DFT results

InAl2NAs2 (P3m1); LDA; computed VBM–CBM gap 0.00 eV
Y2ScGaN4 (C2/m), (010) surface, 4.9 Å film; HSE06 (remark: doubtful: the run may have ended in a false, metastable or unconverged electronic or spin state); computed VBM–CBM gap 0.00 eV
(101)-oriented TaCo4Al5 surface (P4/mmm), slab thickness = 8.3 Å; HSE06; computed VBM–CBM gap 0.00 eV
(11-20)-oriented MgHgZn2S4 surface (R3m), slab thickness = 5.9 Å; HSEsol; computed VBM–CBM gap 3.10 eV
Cu4C4N4TeSeS2 (Cm); GW (G₀W₀@HSE06); computed VBM–CBM gap 3.38 eV
HgTlF6 (P-1), sheet, 2 layers; rev-vdW-DF2; computed VBM–CBM gap 0.00 eV
HfZrTiPtS8 (P2/m); HSE06+D3; computed VBM–CBM gap 1.34 eV
(100)-oriented BaCaSb surface (P4/nmm), slab thickness = 12.3 Å; vdW-DF2; computed VBM–CBM gap 0.00 eV
(010)-oriented CaO2 surface (C2/c), slab thickness = 7.1 Å; LDA; computed VBM–CBM gap 2.57 eV
(010)-oriented LiAlSe2 surface (Pna2_1), slab thickness = 8.3 Å; HSE06; computed VBM–CBM gap 3.94 eV; vs experiment: bulk LiAlSe2 (Pna21): band gap 3.6 eV (powder, optical band gap)
(010)-oriented Ga3AlN2As2 surface (Cm), slab thickness = 8.9 Å; HSE06; computed VBM–CBM gap 0.89 eV
TaSeTe (P3m1), ultrathin sheet, 2-layer slab; HSE06+D3(BJ); computed VBM–CBM gap 0.00 eV
NbSn3S8 (P2/m); HSE06+D3(BJ); computed VBM–CBM gap 0.00 eV
(110)-oriented SrCa2Al surface (P4/mmm), slab thickness = 10.7 Å; HSE06; computed VBM–CBM gap 0.00 eV
NiTeO (P4/nmm); PBEsol+DMFT; computed VBM–CBM gap 0.00 eV
Se, (001) surface slab, approx. thickness 11 Å, Te instead of the outermost Se; HSE06+D3(BJ); computed VBM–CBM gap 0.00 eV